First-principles data

PtBi2 (platinum dibismuthide) [P31m]; DFT-PBE; atomic volume: 27.5 Å³/atom; vs experimental value: PtBi2 (Pa-3): volume = 25.09 Å³/atom (diffraction)
Sb8Se3Te [P3m1], -3.6% biaxial strain in the (0001) plane, other dimensions held; DFT-PBE (remark: doubtful); D(E) averaged from about 0.4 eV below to about 0.4 eV above EF: 0.415 states/eV per atom
ordered CoGe0.5Si0.5 [P2_1]; DFT-PBEsol; unit cell dimension a: 4.485 Å; lattice constant b: 4.486 Å; c-axis lattice parameter: 4.496 Å; crystal density: 8.026 g/cm³; average nearest-neighbor distance: 2.327 Å; angle β between the conventional lattice vectors a and c: 90.54 degrees
MnFePd6 [Fm-3m]; DFT-PBE; D(E) averaged from about 0.2 eV below to about 0.2 eV above EF: 0.814 states/eV per atom; spin polarization near the Fermi level: -22.63 %; polycrystalline shear modulus in the Voigt-Reuss-Hill approximation: 61.94 GPa; Hill-averaged Young's modulus: 164.8 GPa; elastic stiffness c11: 208.6 GPa; elastic stiffness c12: 137.8 GPa
WS2 (tungsten disulphide) [P6_3/mmc]; DFT (LDA); atomic volume: 17.1 Å³/atom; vs experimental value: volume = 17.68 Å³/atom (diffraction)
Pt2CuAl2 [P3m1], in the unit cell of Ni2CuAl2; DFT-PBEsol; average nearest-neighbor distance: 2.324 Å; average Pt-site bond length (11 nearest neighbors): 2.518 Å
ScMg2TaS6 [Fm-3m]; DFT-PBEsol; D(E) averaged from about 0.2 eV below to about 0.2 eV above EF: 0.375 states/eV per atom
AlB2As3 [P-6m2], at p = 8 GPa; DFT-r2SCAN; D(E) averaged from about 0.4 eV below to about 0.4 eV above EF: 0.244 states/eV per atom